| Formula | Symmetry | Case | Theory | Remark | Result | experimental value |
|---|---|---|---|---|---|---|
| chalcostibite copper antimony disulfide | - | - | HSE06+D3 | - | cell parameter a 5.933 angstrom; unit-cell parameter b 3.735 angstrom; cell length c 14.218 angstrom | a = 6.018, b = 3.796, c = 14.495 Å (diffraction, on the paper's own axes) |
| BeAl6O10 (beryllium hexaaluminate) | P2_1/c | - | r2SCAN+rVV10 | - | computed Eg 6.38 eV | - |
| minium (lead(II,IV) oxide) | - | - | PBE+D3 | - | computed minimum direct energy gap 1.23 eV | - |
| SmPO4 (samarium phosphate) | P2_1/c | - | PBE+D3 | - | heat of formation -3.05 eV/atom | formation enthalpy = -1966 kJ/mol (monazite, powder, 298.15 K, high temperature drop solution calorimetry) |
| kesterite-type copper zinc germanium selenide | - | - | HSE06+D3 | - | computed minimum direct energy gap 1.31 eV | band gap = 1.38 eV (powder, diffuse reflectance) |
| rhombohedral antimony(III) telluride | R-3m | - | r2SCAN+D3 | the highest of several in any direction | LO phonon frequency at Γ 165 cm-1 | - |
| Ni2In-type MnPtGa | - | - | hybrid DFT (HSE06) | - | heat of formation -0.75 eV/atom | - |
| C15 GdAl2 | - | - | AM05 | - | m_spin(Gd) 7.12 μB | - |
| RhGe | Pnma | - | PET-MAD (a learned potential that was trained on r2SCAN), at its own relaxed structure and not DFT's | - | heat of formation -0.57 eV/atom | formation enthalpy = -110 kJ/mol (by direct synthesis calorimetry) |
| zinc-blende GaSb | F-43m | on the r2SCAN+rVV10 structure | r2SCAN+rVV10 with independent particles and r2SCAN+rVV10's gap | at long wavelengths | refractive index 3.92; birefringence magnitude 0.000 | refractive index = 3.92 (at band gap photon energy) |
| transjordanite (dinickel phosphide) | - | - | MS2 | - | m_spin(Ni) 0.00 μB | - |
| B2 TiOs | - | - | hybrid DFT (HSE06) | - | cell parameter a 3.070 angstrom | a = 3.08 Å (CsCl) |
| ScNi | Pm-3m | - | PBE0 | - | cell parameter a 3.151 angstrom | a = 3.171 Å (CsCl type) |
| HgCr2Se4 | Fd-3m | - | OFR2 | - | m_spin(Cr) 2.80 μB | ordered moment = 3 μB (for Cr, 2 K, saturation magnetization per Cr ion) |
| BeAlSiO4(OH) | P2_1/c | - | r2SCAN+rVV10 | - | bulk modulus B0 159 GPa | bulk modulus = 159 GPa (euclase, single crystal, isothermal, pressure derivative assumed 4, static compression) |
| scheelite-type calcium molybdate | I4_1/a | - | optB86b-vdW | - | cell parameter a 5.225 angstrom; cell length c 11.381 angstrom | a = 5.226, c = 11.43 Å (scheelite, 298 K, X-ray diffraction) |